Formula	Symmetry	System	Functional	Remark	Result	measured
Cu2ZnCl4	#111	-	DD-RSH-CAM	-	computed direct gap E_g,dir 5.370 eV	-
Cr2TiNbHf2N6	#5	-	WC	doubtful: it includes the strain energy of another functional's geometry	ΔH_f -1.58 eV per atom	-
CaMn2O8	#164	-	r2SCAN+D3(BJ)	-	m_e* 1.79 m_0	-
γ-H2CdO2	-	biaxially strained by +2% in the (001) plane	PBEsol	without LO-TO splitting	highest phonon wavenumber at q = 0 (without LO–TO splitting) 3640 cm^-1	unstrained H2CdO2 (P-3m1): highest zone-centre phonon 3607 cm⁻¹ (powder, infrared absorption)
AuLi4	#139	-	PET-MAD-S 1.6 (machine-learned potential)	-	lowest zone-center optical phonon frequency (negative if imaginary) 126.6 cm^-1	-
B2 PdAl	-	-	PET-OMAD-S (machine-learned potential)	without LO-TO splitting	highest phonon wavenumber at q = 0 (without LO–TO splitting) 237 cm^-1	-
Ba2CaTaS6	C2/m	-	MACE-MPA-0 (machine-learned potential)	-	ΔH_f -1.54 eV per atom	-
Li2PbGeS3Se	#8	biaxially strained by +2% in the (010) plane	PBEsol	-	mean atomic volume 21.5 Å³/atom	-
BaCaIr2Ge6	Amm2	at 12 GPa	r2SCAN	-	mean atomic volume 18.4 Å³/atom	-
AlBN2	Pm	-	r2SCAN+rVV10	without LO-TO splitting	highest phonon wavenumber at q = 0 (without LO–TO splitting) 1420 cm^-1	-
GeSi3	#10	-	PBEsol	-	polycrystalline transverse sound velocity 4.334 km/s; Debye temperature from elastic constants 520.5 K	-
YCuTe2	#10	-	PET-OMat-S (machine-learned potential)	-	ΔH_f -0.91 eV per atom	-
tungstenite (tungsten disulphide)	#194	-	vdW-DF3-opt1	-	mean atomic volume 17.8 Å³/atom	volume 17.68 Å³/atom (diffraction)
MgRuPdIn	#216	-	HISS+SOC	-	computed bandgap 0.00 eV	-
CoAl4	#139	-	PET-OMAD-S (machine-learned potential)	without LO-TO splitting	highest phonon wavenumber at q = 0 (without LO–TO splitting) 324 cm^-1	-
Rb2MoI4Br2	#139	-	r2SCAN	-	density ρ 4.432 g/cm3; mean NN distance 2.946 Å; a-axis lattice constant 8.247 Å; length of lattice vector c 10.29 Å; mean distance between the I site and its first-shell neighbors 2.796 Å	-
InGaS2Se	Cm	-	vdW-DF2	-	mean atomic volume 27.6 Å³/atom	-
ZrAl2Mn3	#123	-	PBEsol	doubtful: it relaxed to a cell whose proportions differ from the given one's by over 8%	K_0 140 GPa	-
CaIrO3-type magnesium metasilicate	-	-	r2SCAN	-	isotropic shear modulus μ (Hill approximation) 129.7 GPa; VRH Young's modulus 326.7 GPa; Voigt-Reuss-Hill Poisson ratio ν_VRH 0.260; v_L (polycrystal) 9.857 km/s; polycrystalline transverse sound velocity 5.614 km/s	MgSiO3 (orthorhombic perovskite (Pbnm), Pnma): shear modulus 175 GPa (300 K, Brillouin light scattering); MgSiO3 (orthorhombic): Poisson's ratio 0.216 (single crystal, 298 K, Hill average from single-crystal elastic constants, Brillouin scattering); MgSiO3 (perovskite, Pnma): longitudinal speed of sound 11.1 km/s (298 K), transverse speed of sound 6.69 km/s (298 K); MgSiO3 (phase not stated): Young's modulus 90 GPa (ceramic)
NiSiGe	#216	-	optB88-vdW	-	ΔH_f -0.15 eV per atom	-
TiVMo2O6	#146	biaxially strained by +3.6% in the (0001) plane	r2SCAN	doubtful: the cells may be in different spin or electronic states, so their differences needn't come from the stated change	mean atomic volume 10.9 Å³/atom	-
CrPdFe2Ni2	#44	-	PET-OMat-S (machine-learned potential)	not the ground state	K_0 138 GPa	-
LaSeCl	#216	-	vdW-DF-C09	-	isotropic shear modulus μ (Hill approximation) 18.79 GPa; VRH Young's modulus 51.24 GPa; elastic modulus C11 114.3 GPa; elastic modulus C12 36.62 GPa; elastic modulus C44 11.01 GPa	-
Mo2VC2	#166	at the lattice parameters of Ta2VC2	r2SCAN	-	average DOS within approximately ±0.2 eV of the Fermi level 0.689 states/eV per atom; intraband plasma frequency ω_p (isotropic average) 5.631 eV; ω_p (basal plane) 6.026 eV; ħω_p,c 4.743 eV; ⟨ρλ⟩ (orientational average) 7.575 10⁻¹⁶ Ω m²; basal-plane ρλ 6.731 10⁻¹⁶ Ω m²	-